{"formula": "SnGeSe₄", "sg": "P4̄2c", "xc": "MACE-MPA-0 (machine-learned potential)", "average volume per atom [Å^3/atom]": 31}
{"formula": "PdAu intermetallic", "sg": "R3̄m", "xc": "SCAN", "remark": "doubtful: the k-mesh, or the interpolation on it, may be too coarse", "mean density of states in a window of roughly ±0.4 eV centred on EF [states/eV per atom]": 0.876}
{"formula": "C₄H₂₀Cl₆Ir₂O₆", "sg": "P1̄", "xc": "PET-OMat-S+D3(BJ) (machine-learned potential)", "average volume per atom [Å^3/atom]": 11}
{"formula": "C₁₂H₂₄MnN₆O₂S₄", "sg": "P2₁/c", "xc": "PBEsol+SOC", "magnetic moment [μB per atom]": 0.1}
{"formula": "TaSrNO₂", "sg": "Ima2", "xc": "SevenNet-l3i5 (machine-learned potential)", "lowest zone-centre optic mode frequency (negative when imaginary) [cm^-1]": -77.56}
{"formula": "La2PtGa10", "sg": "I4/mmm", "xc": "GGA-PBEsol", "formation enthalpy [eV/atom]": -0.6}
{"formula": "manganese ruthenium indium nitride Mn₂RuInN", "sg": "P4/mmm", "xc": "GGA-PBEsol", "average volume per atom [Å^3/atom]": 12}
{"formula": "indium bismuth sulfide In₂BiS₄", "sg": "Imma", "case": "uniaxially strained by +4.5% along [010]", "xc": "GGA-PBEsol", "strain energy per atom [meV atom⁻¹]": 4.101, "applied uniaxial stress (σ > 0 for tension) [GPa]": 1.120}
{"formula": "CS₁₄", "sg": "R3̄m", "xc": "rVV10", "average volume per atom [Å^3/atom]": 25, "expt.": "volume 25.30 Å³/atom (diffraction)"}
{"formula": "PdHg₆ intermetallic", "sg": "R3̄m", "case": "constrained to the PdAu₆ lattice", "xc": "r²SCAN", "mean density of states in a window of roughly ±0.2 eV centred on EF [states/eV per atom]": 0.346}
{"formula": "yttrium niobium oxide Y₃NbO₇", "sg": "Cmcm", "case": "+2.4% equibiaxial strain in (001)", "xc": "r²SCAN", "average volume per atom [Å^3/atom]": 13}
{"formula": "InAl4PSb4", "sg": "I-4", "xc": "GGA-PBEsol", "me* [mₑ]": 0.31}
{"formula": "La3CdO4", "sg": "Pm-3m", "xc": "GGA-PBEsol", "remark": "doubtful", "mean density of states in a window of roughly ±0.4 eV centred on EF [states/eV per atom]": 0.367}
{"formula": "Al₄GaBP₆", "sg": "P3m1", "xc": "PET-OMAD-S (machine-learned potential)", "remark": "without LO-TO splitting", "maximum zone-center phonon frequency (no LO-TO splitting) [cm^-1]": 710}
{"formula": "Mn₃Pt intermetallic", "sg": "P4̄m2", "case": "+3% equibiaxial strain in (100)", "xc": "MS-B86bl", "magnetic moment [μB per atom]": 0.0}
{"formula": "Zn₃Cd₃S₂Se₄", "sg": "Pm", "case": "+1.6% equibiaxial strain in (001)", "xc": "MGGAC", "computed direct gap Eg,dir [eV]": 1.932}